Ta₄Nb₃C₇ (#166), biaxially strained by +2% in the (0001) plane, cell otherwise fixed
functional: PBE
density of states within about 0.4 eV of the Fermi energy: 0.354 states/eV per atom
strain energy: 20.03 meV/atom
average in-plane stress (σxx + σyy)/2 (tensile > 0): 13.60 GPa

CsMoF₃ (#221), lattice fixed to that of CsMnF₃
functional: SCAN
net magnetization: 0.00 μ_B/atom

CdHgZn₂S₄ (#156)
functional: PBEsol
calculated min. direct gap: 0.681 eV

Ba₂MnMoO₆ (#225), +4.5% equibiaxial strain in (001)
functional: PBEsol
largest single-site spin moment (m_max): 3.900 μ_B
average in-plane stress (σxx + σyy)/2 (tensile > 0): 5.848 GPa
observed: unstrained Ba2MnMoO6 (cubic rock-salt-ordered double perovskite, Fm-3m): ordered moment = 4.04 μB (powder, for Mn, neutron diffraction)

Mo₃S₄Te₂, nanosheet, uniaxial ε = +0.8% along the shortest lattice translation
functional: PBEsol
calculated min. direct gap: 1.560 eV

SnSiO4 (C2221)
functional: PBE
E_form: -2.05 eV/atom

Bi₂Te₂S (#166), +3.6% equibiaxial strain in (0001)
functional: HSE06
remark: doubtful: the step to a band edge, which was taken from another method's bands, may not hold here
calculated band-gap energy: 0.00 eV
observed: unstrained Bi2Te2S (R-3m): band gap = 0.22 eV (polycrystal, from the Seebeck coefficient against temperature)

TaNbRu₅Co (#25)
functional: AM05
E_form: -0.16 eV/atom

MoWP2Br2 (P-6m2)
functional: PBE+D3(BJ)
average volume per atom: 18.0 Å^3/atom

RuGe (#221)
functional: LDA
E_form: -0.29 eV/atom

Ag₃BO₃ (silver orthoborate) (#167)
functional: PBE
average volume per atom: 14.4 Å^3/atom
observed: volume = 13.59 Å³/atom (diffraction)

NbVN₂ (#189)
functional: PBEsol
density of states within about 0.4 eV of the Fermi energy: 0.175 states/eV per atom
Hill shear modulus: 230.4 GPa
modulus of elasticity (Hill average): 564.8 GPa
maximum zone-centre phonon frequency ω_max of the modelled cell: 704.1 cm-1
energy relative to the P-6 ordering: -7.608 meV/atom

MgIn₂S₂Se₂ (#5)
functional: PET-OMat-S (machine-learned potential)
remark: without LO-TO splitting
ω_max(Γ): 311 cm-1

ordered ZnTe₀.₇₅Se₀.₂₅ (#221)
functional: PBE
density of states within about 0.2 eV of the Fermi energy: 0.492 states/eV per atom

Mn₆GaSn (#187)
functional: PBE
remark: not the ground state
density of states within about 0.2 eV of the Fermi energy: 1.198 states/eV per atom
spin polarization near EF: 13.19 %
largest single-site spin moment (m_max): 1.850 μ_B

Sn (tin) (#221), under an applied pressure of 2 GPa
functional: GFN1-xTB (tight binding)
average volume per atom: 23.9 Å^3/atom
observed: Sn (I41/amd) at ambient pressure: volume = 27.05 Å³/atom (diffraction)